formula & space group & system & lab value & theory & remark & result \\
\hline
HfTiSi$_2$O$_8$ & I$\bar{4}$m2 & - & - & LDA & - & average volume per atom 10.0 Å³ per atom \\
stibnite (antimony trisulfide) & - & - & a = 11.292, b = 3.828, c = 11.205 Å (128 K, diffraction, on the paper's own axes), density = 4.6 g/cm³ (orthorhombic) & rVV10 & - & a 11.52 Å; b 3.925 Å; lattice parameter c 11.27 Å; D$_{calc}$ 4.428 g/cc; mean distance to the closest neighbouring atom 2.564 Å \\
SrCe$_3$Hg$_4$ & Im$\bar{3}$m & - & - & HSE06 & doubtful: it includes the strain energy of another functional's geometry & heat of formation -0.75 eV/atom \\
In$_4$AlAsN$_2$Sb$_2$ & Cm & - & - & r2SCAN & - & D$_{calc}$ 5.950 g/cc; mean distance to the closest neighbouring atom 2.272 Å; a 13.71 Å; b 3.991 Å; lattice parameter c 9.770 Å; β angle of the conventional unit cell 119.6 deg \\
CdSbO$_2$F & P2$_1$/m & (100) plane strained biaxially by +0.5% & - & RS-DDH & - & calculated band-gap energy 3.90 eV \\
MgCu$_2$GeTe$_4$ & I$\bar{4}$2m & (001) plane strained biaxially by +1.5% & - & HSE06 & - & calculated band-gap energy 0.92 eV \\
K$_2$Sb$_2$STe$_2$Se & P1 & - & - & PBEsol & doubtful & static ε$_r$ 18.5 \\
LiRbHgTe & F$\bar{4}$3m & - & - & PBEsol & - & calculated band-gap energy 1.37 eV \\
Ba$_2$TaSnO$_6$ & P4/mmm & - & - & HSE06 & without LO-TO splitting & highest optical phonon frequency at Γ 641 cm^-1 \\
BaLaZn2Ge2 & P-3m1 & - & - & PBEsol & - & lowest Γ-point phonon frequency excluding acoustic modes (imaginary reported as negative) 66.64 cm^-1; e-ph resistivity at room temperature (I ∥ ab) 70.76 μΩ·cm; phonon resistivity ρ$_{ph}$ parallel to c at room temperature 298.9 μΩ·cm; electron-phonon coupling constant λ 0.491; electron mean free path λ (300 K) 2.672 nm \\
NbVN$_2$ & Imm2 & under uniaxial strain of +2.4% in the [001] direction, other dimensions fixed & - & vdW-DF-cx & - & electronic DOS in a window of about ±0.2 eV centered on the Fermi energy 0.160 states/eV per atom; Fermi-surface average of v$_F$ 2.621 10⁵ m/s \\
Mg$_2$NiAu & Fm$\bar{3}$m & - & - & EAM (force field) & - & lowest Γ-point phonon frequency excluding acoustic modes (imaginary reported as negative) 107.0 cm^-1 \\